DFT results

Q: What does r2SCAN+rVV10 give for monoclinic ordered ZrIrSi₀.₂₅Ge₀.₇₅ (Pm, No. 6)?
A: The volume is 16.5 Å^3/atom.

Q: What does GGA-PBEsol give for MgHgSe2 (Pmn21)?
A: The volume is 27.5 Å^3/atom.

Q: What does HSE give for trigonal SrSbAsO₆ (P312, No. 149)?
A: The volume is 13.5 Å^3/atom.

Q: What does r²SCAN give for cubic Ti₄NiPt₃Ge₄ (P-43m, No. 215)?
A: The volume is 16.9 Å^3/atom.

Q: What does r2SCAN+rVV10 give for rhombohedral SnGeO₃ (R-3, No. 148)?
A: The volume is 15.2 Å^3/atom.

Q: What does r²SCAN give for cubic MgPtPdAl (F-43m, No. 216)?
A: The volume is 14.8 Å^3/atom.

Q: What does GGA-PBEsol give for trigonal Ca₆Cu₂Au (P-31m, No. 162)?
A: The volume is 31.7 Å^3/atom.

Q: What does PET-OMat-S (machine-learned potential) give for cubic MgCu₂In (Fm-3m, No. 225)?
A: The volume is 16.0 Å^3/atom.

Q: What does HSEsol give for FeSi-type PtAl?
A: The volume is 14.2 Å^3/atom.

Task: estimate the r²SCAN result for hexagonal Sc₃Ru₂PdIn₃ (P-62m, No. 189).
Answer: volume 18.9 Å^3/atom

Task: estimate the r²SCAN result for rhombohedral Sb₄SiSe₂S₆ (R3m, No. 160).
Answer: volume 26.8 Å^3/atom

Q: What does HSE06+D3 give for Bi2Sb4SeTe8 (Cm)?
A: The volume is 32.5 Å^3/atom.

Q: What does GGA-PBEsol give for tetragonal Sc₅Ir₄Pd (P4/mmm, No. 123)?
A: The volume is 16.5 Å^3/atom.

Task: estimate the r2SCAN+SOC result for orthorhombic TaNb₂Si₆ (C222, No. 21).
Answer: volume 14.5 Å^3/atom

Q: What does GGA-PBEsol give for rhombohedral Sc₃S₂ (R-3c, No. 167)?
A: The volume is 19.3 Å^3/atom.

Task: estimate the r2SCAN+SOC result for RuRh2Pd (R-3m).
Answer: volume 14.0 Å^3/atom

Task: estimate the r²SCAN result for tetragonal Nb₂Sn (I4/mmm, No. 139).
Answer: volume 19.1 Å^3/atom

Q: What does r2SCAN+rVV10 give for L12 NbCo3 (Pm-3m)?
A: The volume is 11.6 Å^3/atom.

Task: estimate the r²SCAN result for cubic Ni₃PtCu₁₂ (Im-3m, No. 229).
Answer: volume 11.5 Å^3/atom

Task: estimate the MACE-MPA-0 (machine-learned potential) result for orthorhombic VZn₃Pt₅ (Imm2, No. 44).
Answer: volume 14.8 Å^3/atom

Task: estimate the PET-MAD-S 1.6 (machine-learned potential) result for cubic RhPt₃ (Pm-3m, No. 221).
Answer: volume 15.0 Å^3/atom

Task: estimate the r2SCAN-L result for orthorhombic ordered Cu₂ZnSi₀.₅Ge₀.₅S₂Te₂ (Amm2, No. 38).
Answer: volume 22.5 Å^3/atom

Task: estimate the GGA-PBEsol result for orthorhombic Hf₂NbAl (Cmcm, No. 63).
Answer: volume 18.8 Å^3/atom

Q: What does PET-OMat-S (machine-learned potential) give for tetragonal Np (neptunium) (P4/nmm, No. 129)?
A: The volume is 18.5 Å^3/atom.
As measured, Np (Pnma) has a volume of 19.22 Å³/atom (diffraction).

Q: What does HSE give for wurtzite BP (P63mc)?
A: The volume is 11.5 Å^3/atom.
As measured, BP (F-43m) has a volume of 11.68 Å³/atom (diffraction).

Task: estimate the PET-MAD-S 1.6 (machine-learned potential) result for Pb2Sn2STe3 (C2/m).
Answer: volume 31.7 Å^3/atom

Q: What does MACE-MPA-0 (machine-learned potential) give for orthorhombic CaCuP₂ (Cmcm, No. 63)?
A: The volume is 17.6 Å^3/atom.

Task: estimate the r²SCAN result for monoclinic Cu₂InSi (P2₁/m, No. 11).
Answer: volume 15.7 Å^3/atom

Q: What does r²SCAN give for rhombohedral Fe₂Co₂Al (R-3m, No. 166)?
A: The volume is 11.6 Å^3/atom.

Task: estimate the EAM (force field) result for FeCo2Al3 (P4/mmm).
Answer: volume 13.1 Å^3/atom

Q: What does GGA-PBEsol give for tetragonal AgBSe₂ (I-42d, No. 122)?
A: The volume is 18.6 Å^3/atom.

Task: estimate the GGA-PBEsol result for cubic YLuCl₆ (Fm-3m, No. 225).
Answer: volume 34.4 Å^3/atom